* Cl$_{10}$LiNaSn$_4$ (I422): r2SCAN meta-GGA mean atomic volume 26.3 Å3/atom
* ZrSnS2Se2 (P3m1), -2.4% biaxial strain in the (0001) plane: r2SCAN+D3(BJ) relative change in the (0001) interplanar spacing 1.348 %
* Au2SiSTe2 (I4mm): PET-OMat-S (machine-learned potential) mean atomic volume 23.4 Å3/atom
* Cl$_6$KNaSr$_2$ (R3), -2.4% biaxial strain parallel to (10$\bar{1}$0), zero out-of-plane strain: HSE06 hybrid DFT computed E$_{gap}$ 6.77 eV
* AsCrOSi (Pmmn), up-up-down-down antiferromagnetic order: HSE06 hybrid DFT largest atomic spin magnetic moment 3.558 Bohr magnetons
* carbon ditelluride (P4$_2$/mnm): B3PW91 computed E$_{gap}$ 2.21 eV
* CsCl-type strontium telluride (Pm$\bar{3}$m): M06-SX computed E$_{gap}$ 1.08 eV; vs measured: SrTe (Fm-3m): smallest direct gap 3.6 eV (optical spectroscopy)
* Mg$_2$SSe$_5$Zn$_4$ (P1): DFT (PBEsol) electron effective mass m* 0.13 m0
* MgNi$_4$Zn$_3$ (P4/mmm): DFT (PBEsol) D(E) averaged from about 0.2 eV below to about 0.2 eV above E$_F$ 0.275 states/eV per atom, isotropic shear modulus μ (Hill approximation) 67.23 GPa, E$_{VRH}$ 175.3 GPa, C$_{11}$ 227.8 GPa, C$_{12}$ 86.69 GPa, C$_{13}$ 133.5 GPa
* PoZr (P6$_3$/mmc), under uniaxial strain of +1% in the [1$\bar{1}$00] direction: r2SCAN meta-GGA minimum optical phonon frequency ω$_{min}$ at the Γ point (imaginary modes negative) 92.13 1/cm
* cubic NbO$_3$Sr, +1.6% biaxial strain parallel to (111), zero out-of-plane strain: TM D(E) averaged from about 0.2 eV below to about 0.2 eV above E$_F$ 0.259 states/eV per atom, strain energy 7.804 meV/atom, average in-plane normal stress (+ tensile, − compressive) 6.082 GPa
* CoIrRu$_4$ (P3m1), under uniaxial strain of -2.4% in the [11$\bar{2}$0] direction: BEEF-vdW net magnetic moment μ 0.24 μ_B/atom
* Ir3Pd5 (P4/mmm): vdW-DF-C09 mean atomic volume 14.4 Å3/atom
* Cl$_3$In$_2$Na (Immm): DFT-LDA electron effective mass m* 0.37 m0
* AgCuSe$_4$SnZn (C2), chemically ordered, C2: PET-OMat-S (machine-learned potential) B$_0$ 50 GPa
* As$_2$Au$_2$K$_3$Na (Pm): DFT-LDA (remark: doubtful: it includes the strain energy of another functional's geometry) enthalpy of formation -0.48 eV per atom
* Al$_2$CNTa$_4$ (P$\bar{3}$1m): OFR2 (remark: doubtful: it includes the strain energy of another functional's geometry) enthalpy of formation -0.66 eV per atom
* AlN$_4$Sc$_3$ (P2/m): r2SCAN meta-GGA mean atomic volume 10.7 Å3/atom
* Nb4RuCo4Ni (P4/mmm): PET-OMat-S (machine-learned potential) minimum optical phonon frequency ω$_{min}$ at the Γ point (imaginary modes negative) 56.71 1/cm
* AlB2-type vanadium diboride (P6/mmm): vdW-DF-cx+SOC D(E) averaged from about 0.4 eV below to about 0.4 eV above E$_F$ 0.389 states/eV per atom
* SnH2Br2 (C2/c): DFT-LDA mean atomic volume 20.2 Å3/atom
* C$_2$GeSi$_3$ (C222): r2SCAN meta-GGA lattice parameter a 4.735 Å, length of lattice vector b 14.16 Å, unit-cell parameter c 4.773 Å, density ρ 3.756 g cm⁻³, nearest-neighbor distance averaged over all atoms 2.005 Å, minimum distance from Ge to its nearest neighbors 2.247 Å
* nickel trialuminide (Pmmm), +0.8% isotropic strain within the (001) plane: PET-OMAD-S (machine-learned potential) minimum optical phonon frequency ω$_{min}$ at the Γ point (imaginary modes negative) 149.2 1/cm
* Ag$_2$In$_3$Y$_2$ (C2/m): PET-OMat-S (machine-learned potential) minimum optical phonon frequency ω$_{min}$ at the Γ point (imaginary modes negative) 55.83 1/cm
* NiPt$_4$RuSi$_4$ (Amm2), under uniaxial strain of -0.5% in the [100] direction: PET-OMat-S (machine-learned potential) strain energy 0.224 meV/atom, uniaxial stress σ (positive in tension) -1.014 GPa
* HgO (P3221), +1.5% biaxial strain in the (10-10) plane: r2SCAN+D4 computed smallest direct gap 1.894 eV
* Cu$_2$Rh$_5$ (Immm), under uniaxial strain of +1.2% in the [001] direction: HSE06 hybrid DFT D(E) averaged from about 0.2 eV below to about 0.2 eV above E$_F$ 0.764 states/eV per atom, strain energy 1.468 meV/atom, uniaxial stress σ (positive in tension) 2.927 GPa
* La4AgZn2Al (C2): HSE06 hybrid DFT computed E$_{gap}$ 0.00 eV
* Ca$_2$CuFeO$_4$ (Cmmm): DFT (PBEsol) mean atomic volume 11.6 Å3/atom
* CoNi4Cu3 (Cmmm), on the lattice of CoNi4Ag3: DFT-LDA net magnetic moment μ 0.48 μ_B/atom
* Au$_2$Rh$_2$Y$_3$Zn (Ama2), shear strain of +1.5% between the [100] and [001] directions: r2SCAN meta-GGA nearest-neighbor distance averaged over all atoms 2.731 Å, minimum distance from Au to its nearest neighbors 2.749 Å, first-shell Au bond distance (max.) 3.217 Å
* BaFeO$_6$Rh (P312): BLYP (remark: doubtful) mean atomic volume 14.9 Å3/atom